Simulation summary

formula & space group & case & method & remark & result & expt. \\
\hline
monoclinic ordered PbZr0.75Ti0.25O3 & Cm & - & Hartree-Fock & - & bulk modulus 127 GPa & - \\
Bi2Se3O10 & C2/c & - & HSE12 & - & calculated widest gap near the Fermi level 5.539 eV; calculated gap between filled and empty levels 5.539 eV & - \\
In2GaP2Sb & Cm & (010) surface, 8.4 Å film & HSE06 hybrid DFT & - & ionization potential 5.34 eV & - \\
monoclinic scandium aluminum nitride (ScAl2N3) & Cm & Al(Sc)× defect (site 2 of 2), 36-atom cell, from the pure elements & SevenNet-l3i5+D3(BJ) (machine-learned potential) & - & formation energy 0.10 eV & - \\
Mn4CrO8 & C2/m & neutral Cr-on-Mn antisite (site 1 of 3), 26-atom cell & HSE06 hybrid DFT & not the ground state & density of states within about 0.4 eV of the Fermi level 0.000 states/eV per atom; net spin moment of the cell 35 μB; largest spin moment on one atom 4.399 μB & - \\
ilmenite-type LiNbO3 & R-3 & - & v2-sregTM & - & calculated widest gap near the Fermi level 4.105 eV; calculated gap between filled and empty levels 4.105 eV & LiNbO3 (R3c): optical gap = 3.7 eV (298 K) \\
orthorhombic tantalum rhodium phosphide (TaRhP) & Pnma & (010) surface plane, 3.7 Å film & rev-vdW-DF2 & doubtful: it includes the strain energy of another functional's geometry & surface energy 2.28 J/m2 & - \\
Rb3CoH6 & Fm-3m & (110) surface, 11.9 Å film & r2SCAN+rVV10 & - & calculated smallest direct gap 1.464 eV & - \\
rhombohedral Zr4NbNi5Sn5 intermetallic & R3m & Cd(Sn) defect (site 5 of 5), 1 in 15 & r2SCAN meta-GGA & - & substitution energy 1.46 eV & - \\
trigonal RbAg2FeV2O8 & P-3 & - & HSE06 hybrid DFT & not the ground state & calculated widest gap near the Fermi level 3.154 eV; calculated gap between filled and empty levels 3.154 eV; largest spin moment on one atom 4.201 μB & ordered moment = 3.3 μB (for Fe, 1.5 K, neutron powder diffraction) \\
tetragonal TiAu8 intermetallic & I4/mmm & Pt(Au) defect (next to 11 Au and 1 Ti), 1 in 24 & DFT-LDA & doubtful: it includes the strain energy of another functional's geometry & substitution energy -0.14 eV & - \\
tetragonal lanthanum nickel silicide (LaNi4Si2) & I4/mcm & (101) surface plane, 5.1 Å film & r2SCAN+rVV10 & - & calculated band gap 0.00 eV & - \\